DFT results

In the lab, unstrained LiO (P63/mmc) shows an optical gap of 3.0 eV (powder, 295 K, UV/Vis diffuse reflectance). Calculations on hexagonal LiO in P63/mmc, hexagonal (+1.5% biaxial strain in the (0001) plane) with GW (G0W0 from PBE) yield a calculated bandgap of 5.3 eV.
Calculations on ordered Sn0.5Ge2.5N4 in F-43m, cubic (+0.8% uniaxial strain along [001]) with HSE06@PBE yield a calculated bandgap of 2.4 eV.
With HSE06@PBE, we obtain for ordered Cs0.5Na0.5TaO3 in P4/mmm, tetragonal a calculated bandgap of 3.8 eV.
Calculations on PtGeO2 in P4mm, tetragonal with rev-vdW-DF2 yield a calculated bandgap of 0.6 eV.
Measurements on unstrained GaN (cubic, F-43m) find a band gap of 3.3 eV. With GW (G0W0 from PBE), we obtain for zincblende GaN in F-43m, cubic (+2.4% biaxial strain in the (001) plane, other dimensions held) a calculated bandgap of 2.4 eV.
With PBE0@PBE, we obtain for ordered Mg0.375Zn0.625S0.125Se0.875 in Pm, monoclinic a calculated bandgap of 3.3 eV.
With PBE, we obtain for Ba2SrNb3O9 in P4/mmm, tetragonal a calculated bandgap of 0.0 eV.
With r2SCAN+D4, we obtain for an atomically thin sheet of Bi2AsSb3Se4Te5 (+2.4% uniaxial strain along a shortest lattice vector) a calculated bandgap of 0.7 eV.
When unstrained Si3N4 (amorphous) is measured, the band gap is 5.0 eV (stoichiometric). With PBE, we obtain for willemite-II Si3N4 (-1.5% uniaxial strain along [001]) a calculated bandgap of 4.0 eV.
Calculations on RbKCl2 in P4/mmm (-1.6% uniaxial strain along [001]) with RPBE yield a calculated bandgap of 5.1 eV.
Calculations on GaAlBN3 in P3m1, trigonal (at 1.5 GPa) with HSE06@PBE yield a calculated bandgap of 4.6 eV.
With HSE03, we obtain for BiSb3Se3Te3 in R3m, rhombohedral (at 1.5 GPa) (remark: doubtful: the gap is so narrow that the bands may be crossed or inverted) a calculated bandgap of 0.1 eV.
Calculations on In2Al2N3As in Cm, monoclinic (-1.2% uniaxial strain along [010]) with LDA yield a calculated bandgap of 0.0 eV.
Calculations on MoZrTi2Si4 in Pmmm with PBE yield a calculated bandgap of 0.0 eV.
With optB88-vdW, we obtain for Pt2Si3 in P63/mmc a calculated bandgap of 0.0 eV.
Calculations on an atomically thin sheet of GeTaVS6 (on the lattice of SnTaVS6) with LDA yield a calculated bandgap of 0.3 eV.